DFT results

Formula, Symmetry, Case, Method, Remark, Result, experiment
ordered CuIn0.5Al0.5S2, I-42m, -4.5% axial strain in the [001] direction, r2SCAN, -, cell volume per atom 19 Å^3/atom, -
Mg3Zn2O5, R-3m, -, PET-OMAD-S (machine-learned potential), -, C44 78.29 GPa; ν_H 0.271; polycrystalline longitudinal sound velocity 7.779 km s⁻¹; S-wave velocity of the polycrystalline material 4.362 km s⁻¹; elastic-constant Debye temperature T_D 682.2 K, -
IrPt, P4/nmm, -, PET-OMAD-S (machine-learned potential), without LO-TO splitting, highest Γ-point phonon frequency 209 cm^-1, -
ordered In0.5Ga0.5S0.75Se0.25, P3m1, at 4.5 GPa, PET-MAD-S 1.6+D3(BJ) (machine-learned potential), -, cell volume per atom 22 Å^3/atom, -
zircon-type lutetium orthovanadate, -, -, HSE06, doubtful: it includes the strain energy of another functional's geometry, formation energy from the elements -3.1 eV per atom, -
TaRhCoZn, I-4m2, at 20 GPa, r2SCAN-L, -, cell volume per atom 13 Å^3/atom, -
Hf2CoPtGe2, P3m1, -, r2SCAN, -, ρ_calc 12.66 g/cc; mean nearest-neighbour (NN) spacing 2.550 Å; length of lattice vector a 4.150 Å; c 6.650 Å; avg. NN distance at the Pt site (7 neighbors) 2.635 Å, -
Rb2AuCuSe2, C2/m, -, SevenNet-0 (machine-learned potential), -, modulus of rigidity (Hill average) 7.03 GPa; Young's modulus E in the Hill approximation 18.39 GPa; ν_H 0.307; polycrystalline longitudinal sound velocity 2.324 km s⁻¹; S-wave velocity of the polycrystalline material 1.226 km s⁻¹; elastic-constant Debye temperature T_D 124.9 K, -
ZrNbW2Ge2, P4mm, -, r2SCAN, -, cell volume per atom 17 Å^3/atom, -
ZrV2C2, R-3m, -, HSE06, -, cell volume per atom 12 Å^3/atom, -
Hf2VSi2Ge, Cmmm, on the lattice of Ti2VSi2Ge, HSE06, -, calculated band gap 0.0 eV, -
Na3LiCl3Br, P4/mmm, -, PBEsol, -, bulk elastic modulus 26 GPa, -
ordered Sc0.4Ga0.2Al0.4N, I-4m2, keeping the In2GaAl2N5 lattice, TM, -, calculated band gap 2.4 eV, -
BaAs3, C2/m, ε_biax = -0.8% in the (001) plane, HSE06, -, cell volume per atom 28 Å^3/atom, -
Ga3Al4P6As, R3m, -, HSE06, -, calculated band gap 1.8 eV, -
Ag5BiF8, C2/m, -, PBEsol, -, cell volume per atom 16 Å^3/atom, -
Ba2AuCu, Fm-3m, keeping the Ca2AuCu lattice, PBEsol, -, "density of electronic states g(E) within roughly 0.2 eV on either side of the Fermi level 0.749 states/eV per atom; average electron speed at the Fermi level 5.287 10⁵ m/s; direction-averaged ω_p 6.242 eV; bulk resistivity × MFP, directional mean 8.922 10⁻¹⁶ Ω m²", -
Ti3Pt2Au, P4/mmm, keeping the Sc3Pt2Au lattice, HSE06, -, density of electronic states g(E) within roughly 0.2 eV on either side of the Fermi level 0.414 states/eV per atom; spin polarization near E_F -15.94 %; maximum site-projected spin moment 1.393 μ_B, -
cobalt sulfarsenide, Pmn21, -, CHGNet 0.3.0 (machine-learned potential), -, cell volume per atom 15 Å^3/atom, CoAsS (Pca21): volume = 14.51 Å³/atom (diffraction)
FeNiSi2, P4/mmm, -, MACE-MPA-0 (machine-learned potential), -, C44 94.44 GPa; ν_H 0.359; polycrystalline longitudinal sound velocity 7.343 km s⁻¹; S-wave velocity of the polycrystalline material 3.442 km s⁻¹; elastic-constant Debye temperature T_D 525.2 K, -
BaAuCuZn, R3m, -, r2SCAN+SOC, -, formation energy from the elements -0.4 eV per atom, -
CaLaAgSe3, P21/m, -, PET-OMat-S (machine-learned potential), -, lowest zone-centre optic mode frequency (negative when imaginary) 45.42 cm^-1; average lattice thermal conductivity at 300 K 1.164 W/(m·K); orientation-averaged phonon thermal conductivity at 300 K for isotopically pure material 1.171 W/(m·K), -
LuScIn4S8, C2/m, -, HISS, -, cell volume per atom 24 Å^3/atom, -
HfTiSnS6, R3, -, r2SCAN+D3(BJ), -, lowest zone-centre optic mode frequency (negative when imaginary) 40.03 cm^-1, -
Na4OBr2, I4/mmm, -, r2SCAN, -, calculated E_g^dir 2.651 eV, -
Ca3Pd6Sn2Pb, C2/m, -, HSE06, -, formation energy from the elements -0.8 eV per atom, -
IrCu3Al2, Cmmm, -, optB88-vdW, -, density of electronic states g(E) within roughly 0.2 eV on either side of the Fermi level 0.444 states/eV per atom, -
MgB2SiN4, I-42m, -, MACE-MPA-0 (machine-learned potential), -, C44 159.8 GPa; ν_H 0.255; polycrystalline longitudinal sound velocity 11.11 km s⁻¹; S-wave velocity of the polycrystalline material 6.372 km s⁻¹; elastic-constant Debye temperature T_D 1043 K, -
BiSbS2O2, Cmcm, -, LDA, doubtful: the cell and its end members may not have kept one structure, energy relative to the composition-weighted average of BiSO and SbSO in their I4/mmm forms -8.581 meV per atom, -
TiSi2C3, I-4m2, -0.75% axial strain in the [001] direction, MACE-MPA-0+D3(BJ) (machine-learned potential), -, elastic strain energy 0.245 meV per atom; tension-positive uniaxial stress -0.956 GPa, -
germanium disulfide, I-42d, ε_biax = +2.4% in the (110) plane, AM05, -, cell volume per atom 25 Å^3/atom, unstrained GeS2 (I-42d): volume = 22.88 Å³/atom (diffraction)
NaAsH2, Cm, -, LDA, -, cell volume per atom 15 Å^3/atom, -